Calculated properties

[HSE06] NbRhSb (F-43m, #216), (110) facet, 4.3 Å slab (remark: doubtful: it includes the strain energy of another functional's geometry): surface energy σ = 1.31 J m⁻²
[DSH] InGa3Al2N6 (C2): calculated widest gap in the density of states around EF = 3.573 eV, calculated HOMO-LUMO energy gap ΔEHL = 3.573 eV
[r²SCAN] V2Pd3 (Cmcm, #63), (001) facet, 6.5 Å slab: D(E) averaged from about 0.2 eV below to about 0.2 eV above EF = 0.873 states/eV per atom, spin polarization ratio near the Fermi energy = 30.90 %, largest on-site spin moment = 2.264 Bohr magnetons
[r²SCAN] ZrTiSnS6, bromine substitutional on sulfur (BrS) (site 1 of 2) in a sheet, 1 out of 24: unit-cell parameter a = 6.292 Å, vertical distance between the top and bottom atoms = 3.167 Å, mean distance between the dopant and its 3 nearest neighbours = 2.859 Å, per-atom area change ΔA/A0 = 1.287 %
[HSE06] Cu2CdSiS2Se2 (Fmm2, #42), chlorine substitutional on selenium (ClSe), 1 out of 8: energy of substitution = 1.42 eV
[HSE06] ordered Sc0.5Al0.5N (Pm, #6), neutral nitrogen vacancy defect (VN) (site 1 of 8), 32-atom supercell, referenced to the pure elements (remark: doubtful: it includes the strain energy of another functional's geometry): E_form = 5.00 eV
[HSE06] MgYPd2 (P4/mmm, #123) (remark: doubtful: it includes the strain energy of another functional's geometry): formation energy from the elements = -0.92 eV atom⁻¹
[r²SCAN] VWTaC3 (P3m1, #156), tin substitutional on vanadium (Sn_V), 1 out of 4: D(E) averaged from about 0.4 eV below to about 0.4 eV above EF = 0.436 states/eV per atom
[r²SCAN+D3(BJ)-ATM] Li4OBr2 (I4/mmm, #139), (100) facet, 3.9 Å slab: electron affinity (EA) = 1.46 eV
[PET-OMat-S (machine-learned potential)] triclinic IrTe2: V/N = 25.5 Å^3/atom; vs observed: IrTe2 (C2): volume = 23.77 Å³/atom (100 K, diffraction)
[TM] ordered LuMo0.5W0.5N3 (R3, #146) (remark: doubtful: the cell isn't fully relaxed): V/N = 12.1 Å^3/atom
[LDA] ordered AlP0.4As0.6 (C2, #5): hole effective mass (harmonic mean over directions) = 0.274 m0
[TM] Pd3Bi2MnO8 (P-1), Sb substituting for Bi, 1 in 4: D(E) averaged from about 0.4 eV below to about 0.4 eV above EF = 0.205 states/eV per atom, spin polarization ratio near the Fermi energy = -28.86 %, total spin magnetic moment of the cell = 5.62 Bohr magnetons, largest on-site spin moment = 2.650 Bohr magnetons
[HSE06] ordered In0.8Al0.2P0.2As0.8 (I-4m2, #119), (100) facet, 4.2 Å slab: calculated Eg = 2.25 eV
[HSE06] ScTaGa (P4/nmm, #129): D(E) averaged from about 0.2 eV below to about 0.2 eV above EF = 0.273 states/eV per atom
[PBEsol] ordered In0.25Ga0.75Se, neutral selenium vacancy defect (VSe) (site 2 of 4) in a sheet, 32-atom supercell (remark: doubtful): electron affinity (EA) = 4.61 eV
[TM] kagome metal KV3Sb5, silicon substitutional on antimony (Si_Sb) (3-fold site), 1 out of 15 (remark: doubtful: it includes the strain energy of another functional's geometry): energy of substitution = 0.43 eV
[PBEsol] Fr2PoCl4Br2 (I4/mmm), (100) surface, 7.7 Å film: surface energy σ = 0.08 J m⁻²
[r²SCAN] Ca2Ir4Ga3Sn (P-4m2), neutral Ga vacancy (5-fold site), 30-atom cell: D(E) averaged from about 0.4 eV below to about 0.4 eV above EF = 0.486 states/eV per atom
[PBEsol] Ru2PtNiAl4 (P4mm, #99), (110) facet, 6.4 Å slab (remark: doubtful): D(E) averaged from about 0.2 eV below to about 0.2 eV above EF = 0.529 states/eV per atom
[PBEsol] Sc3Ru2Al (P4/mmm, #123), (101) facet, 9.2 Å slab: surface energy σ = 2.17 J m⁻²
[BLYP] WCr (Imma), (001) surface, 4.3 Å film: calculated Eg = 0.00 eV
[vdW-DF-C09] BaVO3Cl (Pnma, #62), sulfur substitutional on oxygen (S_O) (2-fold site), 1 out of 24 (remark: doubtful: it includes the strain energy of another functional's geometry): energy of substitution = 3.13 eV
[PBEsol] ordered Hf0.5Zr0.5NbN2 (C2/m, #12), fluorine substitutional on nitrogen (FN) (next to 2 Hf, 3 Nb and 1 Zr), x_F = 12.5%: D(E) averaged from about 0.4 eV below to about 0.4 eV above EF = 0.322 states/eV per atom